formula, symmetry, lab value, theory, cell volume per atom [Å^3/atom]
LaVO4, P21/c, volume 13.91 Å³/atom (diffraction), DFT (PBEsol), 13.6